DFT results

[DFT-r2SCAN] ordered Cd0.4Hg0.6S0.4Te0.6 (space group Imm2), at p = 4.5 GPa: largest Hg–ligand distance in the first coordination shell = 3.068 Å, relative change in volume ΔV/V_0 = -6.830 %
[optB88-vdW] C22H12N2O2S (space group P-1), at p = 3 GPa: calculated E_g = 0.65 eV
[EAM (force field)] Ti2CuAl3 (space group P63/mmc), +3.6% shear strain between [11-20] and [0001] (remark: doubtful: it relaxed to a cell whose proportions differ from the given one's by over 8%): E_strain = 1.283 meV/atom, shear stress σ_s = 0.726 GPa
[DFT-PBEsol] ordered BeZn0.5Cd2.5S4 (space group C2): average electron effective mass = 0.18 m₀
[DFT-PBEsol] TiAg (space group R-3m): formation enthalpy = 0.12 eV/atom; vs expt.: TiAg (P4/nmm): formation enthalpy -3.199 kJ/mol (powder, direct synthesis calorimetry)
[PBEsol+SOC] ordered TiTa0.5Nb0.5NiAl5 (space group I4/mmm): electronic DOS in a window of about ±0.4 eV centered on the Fermi energy = 0.780 states/eV per atom, highest spin magnetic moment among all atomic sites = 0.343 μ_B, magnitude of the largest atomic orbital magnetic moment = 0.010 μ_B
[SevenNet-0 (machine-learned potential)] intermetallic Ta2Nb5 (space group C2/m): lowest zone-centre optic mode frequency (negative when imaginary) = 75.63 cm^-1
[DFT-r2SCAN] ilmenite-type ZnSiO3, +2% (10-10) biaxial strain (remark: doubtful): directional harmonic mean hole mass ⟨1/m_h*⟩⁻¹ = 1.684 m₀
[HSE06+D3(BJ)] SnZrS2Te2 (space group P-3m1): electronic DOS in a window of about ±0.2 eV centered on the Fermi energy = 0.143 states/eV per atom
[DFT-r2SCAN] InAlPSb (space group P21/m), +1% biaxial strain in the (001) plane: largest Al–ligand distance in the first coordination shell = 2.556 Å, out-of-plane strain normal to (001) = -0.857 %
[DFT-r2SCAN] intermetallic WAgCoCu (space group F-43m) (remark: doubtful): formation enthalpy = 0.65 eV/atom
[vdW-DF-C09] BaCaTe2 (space group P4/mmm), on the lattice of BaSrTe2: bulk modulus = 34 GPa
[SOGGA] Re2Ba6N6O (space group R-3), -1.6% (0001) biaxial strain: electronic DOS in a window of about ±0.4 eV centered on the Fermi energy = 0.552 states/eV per atom, highest spin magnetic moment among all atomic sites = 0.000 μ_B
[DFT-PBEsol] GaAl4As5 (space group I-4m2): longitudinal sound velocity v_l (polycrystalline) = 5.589 km s⁻¹, shear sound speed (polycrystalline) = 3.163 km s⁻¹, Debye characteristic temperature from elastic data = 368.8 K
[DFT-r2SCAN] Si7Ge2Sn5 (space group R3m), -2.4% (10-10) biaxial strain: volume = 24.6 A^3/atom
[MS0] intermetallic Pt7Al (space group Fm-3m), at p = 4 GPa: volume = 14.3 A^3/atom
[DFT-HSE06] ZnAl2S2TeSe (space group P1), on the lattice of ZnGa2S2TeSe: nearest-neighbor distance averaged over all atoms = 2.353 Å, ⟨d_NN⟩ (Al site, 4-fold coordination) = 2.389 Å
[DFT-PBEsol] intermetallic IrRh2Co2Ni3 (space group Fmmm): volume = 11.8 A^3/atom
[DFT-r2SCAN] ordered La2GeS0.5Se0.5 (space group Imma), Imma ordering, 46% unlike pairs: total energy with respect to the P2/m-ordered phase = -0.048 meV/atom
[WC] intermetallic Sr5La (space group P4/mmm): calculated E_g = 0.00 eV
[vdW-DF2] vanadium oxide VO2 (space group Fm-3m), at the lattice parameters of WO2: stiffness matrix element C12 = 8.26 GPa, stiffness matrix element C44 = 17.45 GPa, highest spin magnetic moment among all atomic sites = 1.159 μ_B, VRH Poisson's ratio = 0.310, longitudinal sound velocity v_l (polycrystalline) = 6.709 km s⁻¹, shear sound speed (polycrystalline) = 3.519 km s⁻¹
[WC] intermetallic Ti2Mo2Ru (space group I4/mmm): electronic DOS in a window of about ±0.2 eV centered on the Fermi energy = 0.499 states/eV per atom
[PET-OMAD-S (machine-learned potential)] In2AlPdRh2Zr3 (space group Amm2), +2% (001) biaxial strain: volume = 18.5 A^3/atom
[TPSSh] BeCd5S3Te3 (space group Cm): calculated E_g = 1.55 eV